* antifluorite Li2Se: DFT (PBEsol) mean atomic volume 17.5 A^3/atom; vs experimental value: volume 18.05 Å³/atom (diffraction)
* InAl3P4 (R3m): PET-OMAD-S (machine-learned potential) mean atomic volume 21.6 A^3/atom
* Si2CSn (Fmm2, orthorhombic): DFT (PBE) mean atomic volume 19.0 A^3/atom
* Al (I4/mmm, tetragonal): r2SCAN meta-GGA mean atomic volume 15.9 A^3/atom; vs experimental value: Al (Fm-3m): volume 16.41 Å³/atom (diffraction)
* AuGaPAs (P3m1): r2SCAN meta-GGA calculated band gap 0.00 eV
* rutile GeO2, +3% biaxial strain parallel to (100): DFT (PBEsol) aggregate compressional wave velocity VP 7.844 km/s, transverse wave speed cT in a polycrystalline solid 4.584 km/s, θD from the mean sound velocity 709.9 K; vs experimental value: unstrained GeO2 (rutile, P42/mnm): longitudinal speed of sound 8.56 km/s (298 K), transverse speed of sound 4.9 km/s (298 K); unstrained GeO2 (tetragonal, P42/mnm): Debye temperature 870 K
* delta′-NbN (P6_3/mmc, hexagonal), under 12 GPa: RPBE electronic density of states near the Fermi level (within about 0.2 eV) 0.205 states/eV per atom, average Fermi velocity 4.464 10⁵ m/s
* Sr3Ga3SiGe2H3 (R3): DFT (PBEsol) formation enthalpy -0.51 eV per atom
* vacancy-ordered double perovskite Rb2TiCl6 (Fm-3m, cubic): DFT (PBE) (remark: doubtful) conduction-band effective mass 2.51 m₀
* WTa2 (P-3m1): r2SCAN meta-GGA ρλ figure of merit for basal-plane transport 6.206 10⁻¹⁶ Ω m², ρ0 × λ (∥ c) 7.117 10⁻¹⁶ Ω m²
* AgAuSn (R3m, rhombohedral): PET-MAD-S 1.6 (machine-learned potential) mean atomic volume 20.4 A^3/atom
* rutile-type SiO2, under 8 GPa: DFT (PBEsol) conduction-band effective mass 0.46 m₀; vs experimental value: SiO2 (amorphous): electron mass 0.5 m_e (film, tunnelling effective mass, thermally grown thin oxide, Fowler-Nordheim tunnelling)
* hexagonal InGaO3 (P6_3/mmc, hexagonal): PBE+D3(BJ) (remark: without LO-TO splitting) highest phonon wavenumber at q = 0 (without LO–TO splitting) 646 1/cm
* TiTaC2 (P4/mmm): PET-OMAD-S (machine-learned potential) Voigt–Reuss–Hill shear modulus 171.1 GPa, aggregate Young's modulus Y (VRH) 423.9 GPa, single-crystal elastic constant C11 489.2 GPa, single-crystal elastic constant C12 217.1 GPa, single-crystal elastic constant C13 100.0 GPa, single-crystal elastic constant C33 623.7 GPa
* AlB2-type TiB2 (P6/mmm), at 1.5 GPa: DFT (PBEsol) ρ0 × λ (∥ c) 27.88 10⁻¹⁶ Ω m²
* hexagonal Y2O2S (P-3m1, trigonal): DFT (PBE) mean atomic volume 16.6 A^3/atom
* B3 AlP, sheared by +0.75% between the [001] and [110] axes: GFN1-xTB (tight binding) total energy per atom referenced to zero strain 0.183 meV per atom, shear stress component 0.362 GPa
* CsCl-type CoAl, +1.5% biaxial strain parallel to (111): DFT (PBEsol) a 2.845 Å, density 6.197 g cm⁻³, mean NN distance 2.429 Å, minimum first-shell distance around Co 2.429 Å, maximum first-shell Co–neighbour separation r_max 2.475 Å, strain perpendicular to the (111) plane -0.632 %; vs experimental value: unstrained CoAl (CsCl type, Pm-3m): a = 2.86 Å; unstrained CoAl (Pm-3m): density 6.07 g/cm³ (pycnometric)
* TiWC (R3m, rhombohedral): r²SCAN+rVV10 formation enthalpy -0.42 eV per atom
* epsilon-TaN (P-62m, hexagonal): DFT (PBE) electronic density of states near the Fermi level (within about 0.2 eV) 0.092 states/eV per atom
* YCuO2 (R-3m, rhombohedral), in the LaCuO2 lattice: DFT (PBEsol) reciprocal of the direction-averaged inverse hole effective mass 1.660 m₀
* rock-salt SrO: DFT-LDA calculated band gap 3.13 eV; vs experimental value: band gap 5.7 eV
* WNb (Pm-3m): revPBE mean atomic volume 17.3 A^3/atom
* TiTaB2 (P4/mmm): MACE-MPA-0 (machine-learned potential) mean atomic volume 11.8 A^3/atom
* NiCu3 (P-6m2, hexagonal): DFT (PBEsol) formation enthalpy 0.01 eV per atom
* Sn2Si (I4_1/amd, tetragonal): DFT (PBEsol) density 6.415 g cm⁻³, mean NN distance 2.773 Å, a 5.449 Å, cell parameter along the c axis 9.259 Å, average distance from Sn to its 6 nearest neighbors 2.996 Å, average distance from Si to its 6 nearest neighbors 2.793 Å
* wurtzite BAs: WC reciprocal of the direction-averaged inverse hole effective mass 0.288 m₀
* HfTaC2 (P4/nmm, tetragonal): DFT (PBEsol) mean atomic volume 11.5 A^3/atom
* otavite (CdCO3) (R-3c): HSE06@PBE calculated band gap 4.66 eV
* hexagonal La2O2S (P-3m1), +0.8% biaxial strain in the (0001) plane: MACE-MPA-0 (machine-learned potential) mean atomic volume 20.1 A^3/atom; vs experimental value: unstrained La2O2S (P-3m1): volume 19.70 Å³/atom (diffraction)
* AgAlO2 (P63/mmc): HSE06@PBE calculated band gap 2.86 eV; vs experimental value: AgAlO2 (β, cristobalite type): band gap 2.95 eV
* AgAl4 (I4/mmm), on the lattice of CuAl4: DFT (PBEsol) 300 K lattice-scattering resistivity in the basal plane 3.705 μΩ·cm, c-axis resistivity due to electron-phonon scattering at 300 K 6.872 μΩ·cm, electron-phonon coupling constant λ 0.329, electron mean free path λ (300 K) 18.32 nm